r2SCAN gives Sr3Ti2SnO9 in No. 164 (-1.2% [11-20] uniaxial strain) a mean transverse strain ε_trans of 0.307 %.

HSE06 gives AlB3N4 in No. 215 (uniaxially strained by -1.5% along [110], zero transverse strain) a calculated direct band gap of 4.853 eV.

PET-MAD-S 1.6 (machine-learned potential) predicts that In5GaSb6 in No. 157 (remark: without LO-TO splitting) has a highest optical phonon frequency at Γ of 196 cm^-1.

HISS gives CaMgGe in No. 194 a calculated band gap of 0.00 eV.

r2SCAN gives Pd4S3O in No. 121 a vL (polycrystal) of 4.805 km s⁻¹, a S-wave velocity of the polycrystalline material of 1.870 km s⁻¹ and a Debye temperature derived from elastic moduli of 245.4 K.

BEEF-vdW gives GeMo3C3Sn in Amm2 a calculated band gap of 0.00 eV.

HSE06 predicts that SrAg2Te2 in No. 69 has an atomic volume of 28.0 Å³/atom.

HISS gives gamma-gallium monoselenide in No. 160 (under +1.5% shear between [11-20] and [1-100]) a calculated band gap of 2.22 eV. In experiments on unstrained GaSe (R3m), the band gap is 2.01 eV (295 K, photoluminescence peak).

LDA gives Rh5Co in P4/mmm (at 1.5 GPa) an average DOS within approximately ±0.4 eV of the Fermi level of 1.478 states/eV per atom, a spin polarisation in the vicinity of the Fermi level of -0.90 % and a highest spin magnetic moment among all atomic sites of 1.226 μ_B.

r2SCAN predicts that delafossite PdCoO2 in R-3m has an atomic volume of 10.3 Å³/atom.

HSE06 gives Nb2WVC4 in No. 8 an atomic volume of 10.6 Å³/atom.

HSE06 gives Al7As2Sb5 in No. 160 (-2% [11-20] uniaxial strain) an a-axis lattice constant of 4.266 Å, a cell parameter along the c axis of 73.44 Å, a crystal density of 4.134 g/cc, a mean nearest-neighbor separation of 2.567 Å, a shortest bond length from As to its first coordination sphere of 2.469 Å and a longest As–neighbour distance in the first coordination sphere of 2.570 Å.

HSE06 gives MgCu2S2 in No. 164 a calculated band gap of 2.06 eV.

PBEsol predicts that Ta4Pt in No. 12 has an atomic volume of 17.0 Å³/atom.

WC predicts that LiCu2Si in No. 225 (P = 15 GPa) has an average DOS within approximately ±0.2 eV of the Fermi level of 0.203 states/eV per atom and an average Fermi velocity of 11.16 10⁵ m/s.

HSE03 predicts that HfZrGe2O8 in No. 8 has an atomic volume of 12.2 Å³/atom.

r2SCAN predicts that niobium monoarsenide in No. 109 (+2.4% (100) biaxial strain) (remark: without LO-TO splitting) has a highest optical phonon frequency at Γ of 260 cm^-1. When NbAs (I41md) is measured, the highest zone-centre phonon is 268 cm⁻¹ (at room temperature, by Raman spectroscopy, on a single crystal).

optB88-vdW gives K2MoOF5 in I4mm (remark: doubtful) a direction-averaged hole mass mh (harmonic mean) of 6.830 m_0.

HSE06 gives MgHg2Zn3S6 in P3m1 a calculated band gap of 1.84 eV.

PBEsol predicts that Li2TaBiO6 in R3 (+1.5% biaxial strain in the (0001) plane) has a frequency of the lowest Γ-point optical mode (negative values denote imaginary frequencies) of 150.8 cm^-1, an average electronic part of the relative permittivity of 6.184, a polarization-averaged long-wavelength refractive index of 2.487 and an optical birefringence (extraordinary minus ordinary) of 0.096.

WC predicts that MnGa in No. 221 has an average DOS within approximately ±0.2 eV of the Fermi level of 1.028 states/eV per atom, an average Fermi velocity of 3.122 10⁵ m/s, a spin polarisation in the vicinity of the Fermi level of -35.08 % and a highest spin magnetic moment among all atomic sites of 2.810 μ_B.

MVS predicts that LuBiO4 in No. 15 has a direction-averaged hole mass mh (harmonic mean) of 3.014 m_0.

PBEsol gives Ga2Al3N3P2 in No. 160 (P = 5 GPa) a frequency of the lowest Γ-point optical mode (negative values denote imaginary frequencies) of 57.86 cm^-1.

HSE06 predicts that Pb2Si3Ge5 in No. 160 has an E_form of 0.22 eV atom⁻¹.